We ran PBEsol on ordered TiTe0.5Se0.5 (space group P-6m2) and found that its mean atomic volume is 18 A^3/atom. When Ta3TiC2Pb2 (space group P3m1) is calculated with r2SCAN, the mean atomic volume is 16 A^3/atom. When SrCu3InTe4 (space group Ama2) is calculated with PBEsol, the mean atomic volume is 27 A^3/atom. Measurements on unstrained CuO (C2/c) find a volume of 9.85 Å³/atom (diffraction). When CuO (space group P42/mmc) (+1.5% biaxial strain in the (110) plane) is calculated with r2SCAN-L, the mean atomic volume is 11 A^3/atom. When GeC (germanium carbide) (space group P63/mmc) (-3.6% uniaxial strain along [0001]) is calculated with LDA, the mean atomic volume is 15 A^3/atom. We ran PBEsol on Zr3NiO (space group Cmcm) (-3% biaxial strain in the (001) plane) and found that its mean atomic volume is 15 A^3/atom. When Ta3Au (Pm-3n) is measured, the volume is 17.78 Å³/atom (diffraction). We ran vdW-DF-cx on A15 Ta3Au and found that its mean atomic volume is 18 A^3/atom. We ran PET-OMAD-S (machine-learned potential) on MgZr6Al (space group Amm2) and found that its mean atomic volume is 21 A^3/atom.